First-principles data

In the lab, SnSSe (alloy, P-3m1) shows a band gap of 1.59 eV (nanostructure, diffuse reflectance). At the r2SCAN+rVV10 level, SnSSe in P-3m1 shows a calculated widest gap in the density of states around E_F of 1.011 eV and a calculated E_LUMO − E_HOMO of 1.011 eV.
At the PBEsol level, neutral antisite Si on the Ge sublattice (site 2 of 2) in GeSi₂N₄ in Pm, no. 6 (28-atom host supercell) shows a calculated widest gap in the density of states around E_F of 3.724 eV and a calculated E_LUMO − E_HOMO of 3.724 eV.
At the r2SCAN0 level, Cd substituting for Hg (next to 4 Te) in Hg3STe2 in P3m1 (1 in 12) shows a calculated widest gap in the density of states around E_F of 0.649 eV and a calculated E_LUMO − E_HOMO of 0.649 eV.
According to HSE06@PBE, YGe2NbO8 in I-4 has a calculated widest gap in the density of states around E_F of 4.916 eV and a calculated E_LUMO − E_HOMO of 4.916 eV.
Experiment gives undoped ZnS (zincblende, F-43m) a band gap of 3.54 eV (300 K, direct). According to r2SCAN+SOC, a substitutional Br impurity at the S site in cubic ZnS (1 of 16 replaced) has a calculated widest gap in the density of states around E_F of 2.529 eV and a calculated E_LUMO − E_HOMO of 0.000 eV.
According to PBE, S substituting for N in Sr2NCl in R-3m (1 in 7) has a calculated widest gap in the density of states around E_F of 1.833 eV and a calculated E_LUMO − E_HOMO of 0.000 eV.
According to GLLB-SC, CuAu-ordered GaAlN2 in P-4m2 has a calculated widest gap in the density of states around E_F of 4.541 eV and a calculated E_LUMO − E_HOMO of 4.541 eV.
At the HSE06@PBE level, a neutral Se vacancy defect in Li₂Se in Immm, no. 71 (24-atom supercell at +0.5% (110) epitaxial strain) (remark: doubtful) shows a calculated widest gap in the density of states around E_F of 1.508 eV.
At the PBEsol level, Na6S2O8FCl in Fm-3m shows a calculated widest gap in the density of states around E_F of 4.799 eV and a calculated E_LUMO − E_HOMO of 4.799 eV.
According to PBE0@PBE, a neutral O vacancy defect (4-fold site) in InAl₃O₆ in R3, no. 146 (40-atom host supercell) has a calculated widest gap in the density of states around E_F of 4.513 eV and a calculated E_LUMO − E_HOMO of 4.513 eV.
At the r²SCAN level, Al substituting for Sn in SnPtSSe3 in Pm (12.5% Al) shows a calculated widest gap in the density of states around E_F of 0.468 eV and a calculated E_LUMO − E_HOMO of 0.000 eV.
According to r2SCANh, a neutral O vacancy defect (site 2 of 2) in Ti₂ZrHfO₈ in I4̄, no. 82 (24-atom host supercell) has a calculated widest gap in the density of states around E_F of 2.828 eV and a calculated E_LUMO − E_HOMO of 1.315 eV.
Experimentally, undoped CdS (wurtzite, P63mc) has a band gap of 2.42 eV (at Γ). At the HSE06@PBE level, a neutral S vacancy defect in hexagonal CdS (36-atom host supercell) shows a calculated widest gap in the density of states around E_F of 2.479 eV and a calculated E_LUMO − E_HOMO of 2.479 eV.
According to PBE, a substitutional Zn impurity at the Cu site (site 1 of 4) in Cu₇InO₄ in C2/m, no. 12 (1 of 14 replaced) has a calculated widest gap in the density of states around E_F of 0.455 eV and a calculated E_LUMO − E_HOMO of 0.000 eV.
At the PBEsol level, Cd₃SSe₂ in Cm, no. 8 shows a calculated widest gap in the density of states around E_F of 0.588 eV and a calculated E_LUMO − E_HOMO of 0.588 eV.
In the lab, Si0.5Ge0.5 (alloy, amorphous) shows an optical gap of 1.43 eV (film, hydrogenated a-Si,Ge:H, about 50 at.% Ge, magnetron sputtered, Tauc plot). At the HSE03 level, a neutral Si vacancy defect (next to 1 Ge and 3 Si) in SiGe in P6̄m2, no. 187 (32-atom host supercell) shows a calculated widest gap in the density of states around E_F of 0.456 eV and a calculated E_LUMO − E_HOMO of 0.456 eV.
According to r²SCAN, a neutral P vacancy defect in Al₅PAs₄ in R3m, no. 160 (40-atom host supercell) (remark: doubtful: the moment doesn't fit the electron count, so bands are partly filled on this k-mesh) has a calculated widest gap in the density of states around E_F of 0.207 eV and a calculated E_LUMO − E_HOMO of 0.000 eV.
According to LDA, a neutral Ge vacancy defect (site 1 of 3) in SiGe₃S₄Se₄ in P1, no. 1 (36-atom host supercell) has a calculated widest gap in the density of states around E_F of 0.893 eV and a calculated E_LUMO − E_HOMO of 0.893 eV.
Experiment gives MoSSe (P3m1) an optical gap of 1.78 eV (film, 1 layer, 0 K, photoluminescence of the neutral exciton). At the HSE06 level, a neutral Mo vacancy (next to 6 Se) in MoSSe in P-6m2 (24-atom cell) (remark: doubtful: the step to a band edge, which was taken from another method's bands, may not hold here) shows a calculated widest gap in the density of states around E_F of 0.251 eV and a calculated E_LUMO − E_HOMO of 0.251 eV.
When FeAs2 (Pnnm) is measured, the band gap is 0.2 eV (marcasite, single crystal, electrical resistivity). At the PBE0 level, loellingite FeAs₂ shows a calculated widest gap in the density of states around E_F of 1.963 eV and a calculated E_LUMO − E_HOMO of 1.963 eV.
At the PBE level, a substitutional Ga impurity at the Si site (next to 4 Si) in GeSi₃ in R3m, no. 160 (+1% biaxial strain in the (0001) plane (cubic {111}), 4.17% Ga substitution) shows a calculated widest gap in the density of states around E_F of 0.487 eV and a calculated E_LUMO − E_HOMO of 0.000 eV.
At the PBEsol level, K substituting for Ag in AgAuF4 in Fmmm (1 in 4) (remark: doubtful) shows a calculated widest gap in the density of states around E_F of 1.025 eV.
Experimentally, Al0.5In0.5N (alloy, wurtzite, P63mc) has an optical gap of 2.56 eV (film, sputtered on sapphire, degenerate n-type 10^20-10^21 cm-3, Burstein-Moss shifted). At the PBE level, a substitutional O impurity at the N site (site 4 of 6) in AlInN₂ in P3m1, no. 156 (1 of 18 replaced) shows a calculated widest gap in the density of states around E_F of 0.313 eV and a calculated E_LUMO − E_HOMO of 0.000 eV.
According to HSE06, a substitutional vanadium impurity at the Mn site in Mn₃MgLi₂O₈ in R3̄m, no. 166 (1 of 6 replaced) (remark: doubtful) has a calculated widest gap in the density of states around E_F of 2.094 eV.
As measured, undoped InAgCs2Br6 (Fm-3m) has an optical gap of 2.36 eV (powder, diffuse reflectance). At the HSEsol level, a neutral In vacancy defect in double perovskite InAgCs₂Br₆ (40-atom host supercell) (remark: doubtful) shows a calculated widest gap in the density of states around E_F of 1.223 eV.
According to AM05, a neutral Se vacancy (site 2 of 2) in KNaLi2Se2 in P4mm (24-atom cell) has a calculated widest gap in the density of states around E_F of 1.130 eV and a calculated E_LUMO − E_HOMO of 0.555 eV.
At the PBE0 level, GaAlAsSb in R3m shows a calculated widest gap in the density of states around E_F of 0.745 eV and a calculated E_LUMO − E_HOMO of 0.745 eV.
At the optB88-vdW level, a neutral Te vacancy defect (next to 3 Sb) in a sheet of SbInSeTe₂ (35-atom host supercell) shows a calculated widest gap in the density of states around E_F of 0.217 eV and a calculated E_LUMO − E_HOMO of 0.217 eV.
According to HSE06@PBE, neutral antisite Pt on the Se sublattice (next to 2 Pd and 1 Se) in PdPtSe₂S₂ in P1̄, no. 2 (24-atom host supercell) has a calculated widest gap in the density of states around E_F of 0.941 eV and a calculated E_LUMO − E_HOMO of 0.941 eV.
According to PBEsol+U, a neutral F vacancy defect (site 3 of 4) in PdCuNa₄F₈ in P1̄, no. 2 (28-atom host supercell) has a calculated widest gap in the density of states around E_F of 1.241 eV and a calculated E_LUMO − E_HOMO of 0.288 eV.
According to WC, a substitutional Zn impurity at the Y site (site 2 of 2) in Y₂InScO₆ in R3, no. 146 (12.5% Zn doping) (remark: doubtful: a missing or small moment may come from starting with too little spin, or none) has a calculated widest gap in the density of states around E_F of 3.701 eV.
Measurements on undoped BaSnP2O8 (C2/m) find an optical gap of 3.65 eV (UV absorption edge, UV-Vis absorption). At the PBE0 level, Si substituting for P in BaSnP2O8 in C2/m (25% Si) shows a calculated widest gap in the density of states around E_F of 4.086 eV, a calculated E_LUMO − E_HOMO of 2.353 eV, a net spin magnetisation per cell of 1 Bohr magnetons and a maximum site-projected spin moment of 0.665 Bohr magnetons.